Computed values

Calculations on Cd3Ni3Te4 in Pm with PBEsol yield a cell parameter a of 6.384 Å, a b-axis lattice constant of 3.997 Å, a lattice parameter c of 8.730 Å, a crystal density of 7.686 g/cm³, a mean distance to the closest neighbouring atom of 2.575 Å and a lattice parameter β (conventional cell) of 96.87 °.
With PBE, we obtain for As4Ga5InP2 in Pm (remark: doubtful: the gap is so narrow that the bands may be inverted) an electron effective mass m* of 0.02 mₑ.
Calculations on AlLa2O6Ru in P4/mmm with TPSS yield a net magnetic moment μ of 0.0 μB per atom.
With PBE, we obtain for Ni3Pd in P4/mmm (-1.2% [110] uniaxial strain) a mean transverse strain ε_trans of 0.462 %.
Calculations on Ba2O6ScTa in P4/mmm with PBEsol (remark: doubtful) yield a hole effective mass mh* harmonically averaged over directions of 0.771 mₑ.
Calculations on AuNi2Pd in I-4m2 with PET-OMat-S (machine-learned potential) yield a polycrystalline shear modulus in the Voigt-Reuss-Hill approximation of 32.40 GPa, a modulus of elasticity (Hill average) of 91.41 GPa, a c11 of 183.7 GPa, a c12 of 177.0 GPa, a c13 of 146.2 GPa and a c33 of 230.0 GPa.
Calculations on AsBa2Br2Cs in P-6m2 with r²SCAN (remark: without LO-TO splitting) yield a highest optical phonon frequency at Γ of 159 cm^-1.
With MACE-MPA-0 (machine-learned potential), we obtain for O4TaY in I-4m2 a mean atomic volume of 15 Å3/atom. Experimentally, O4TaY (P2/c) has a volume of 12.21 Å³/atom (diffraction).
Calculations on tetragonal Al3Zr (external pressure of 15 GPa) with r²SCAN yield a cell parameter a of 3.860 Å, a lattice parameter c of 16.55 Å, a crystal density of 4.636 g/cm³, a mean distance to the closest neighbouring atom of 2.730 Å, a shortest Zr–neighbor distance in the first coordination shell of 2.731 Å and a largest Zr–ligand distance in the first coordination shell of 2.902 Å. In the lab, Al3Zr (tetragonal, I4/mmm) at ambient pressure shows a density of 4.1 g/cm³. In the lab, Al3Zr (I4/mmm) at ambient pressure shows a = 3.998, c = 17.28 Å (diffraction).
Calculations on N5NbTi4 in I4/m with r²SCAN yield a cell parameter a of 6.761 Å, a lattice parameter c of 4.282 Å, a crystal density of 6.013 g/cm³, a mean distance to the closest neighbouring atom of 2.112 Å, a shortest Ti–neighbor distance in the first coordination shell of 2.105 Å and a largest Ti–ligand distance in the first coordination shell of 2.178 Å.
With PBE, we obtain for ordered InHf0.5Zr0.5Si in P-3m1 (in the Mg2HfZrSi2 lattice) a mean distance to the closest neighbouring atom of 2.719 Å and an average distance from the In site to its 3 nearest neighbors of 2.607 Å.
Calculations on C2N3Nb4V in P-6m2 (-0.75% [11-20] uniaxial strain) with PET-MAD-S 1.6 (machine-learned potential) yield a total energy per atom referenced to zero strain of 0.821 meV per atom and an applied uniaxial stress (σ > 0 for tension) of -3.364 GPa.
With PBE0@PBE, we obtain for ordered Ge2.5Si0.5N4 in I-4 (-2.4% isotropic strain within the (001) plane) a calculated min. direct gap of 4.762 eV.
Calculations on C6NbSi5 in P3m1 (+0.8% isotropic strain within the (0001) plane) with PBEsol yield an electronic density of states near the Fermi level (within about 0.4 eV) of 0.195 states/eV per atom, a total energy per atom referenced to zero strain of 1.925 meV per atom and a direction-averaged in-plane stress σip (positive for tension) of 4.107 GPa.
With PET-OMAD-S+D3(BJ) (machine-learned potential), we obtain for AlN3ScY in P3m1 a formation energy per atom of -1.8 eV/atom.
With PBE, we obtain for GaSbTe3 in Immm an electronic density of states near the Fermi level (within about 0.2 eV) of 0.384 states/eV per atom.
With PBE, we obtain for a nanosheet of MoTe2 (in-plane strain: -3%, biaxial) a work function Φ of 4.3 eV.
With LDA, we obtain for O2Ti in P4_2/mnm (in the VO2 lattice) a mean distance to the closest neighbouring atom of 1.873 Å and an average distance from the Ti site to its 6 nearest neighbors of 1.889 Å.
Calculations on ordered Sn0.0625Ge0.0625Si0.875 in P-42m (-1.5% [100] uniaxial strain) with PBE0@PBE yield a calculated energy band gap of 1.3 eV.
Calculations on Al4Co2Ti in Cm with PBEsol yield an electronic density of states near the Fermi level (within about 0.2 eV) of 0.663 states/eV per atom.
Calculations on ordered In1.5Al0.5O3 in R3 (+1.5% isotropic strain within the (11-20) plane) with PBEsol yield a total energy per atom referenced to zero strain of 4.088 meV per atom and a direction-averaged in-plane stress σip (positive for tension) of 3.955 GPa.
With LDA, we obtain for Mg2Si in Fm-3m a mean atomic volume of 20 Å3/atom. Experiment gives Mg2Si (Fm-3m) a volume of 21.22 Å³/atom (diffraction).
With MACE-MPA-0 (machine-learned potential), we obtain for Au8Ca3 in Im-3m a formation energy per atom of -0.5 eV/atom.
Calculations on B1 PbS with PBEsol yield a mean atomic volume of 26 Å3/atom. Experimentally, it has a volume of 25.91 Å³/atom (150 K, diffraction).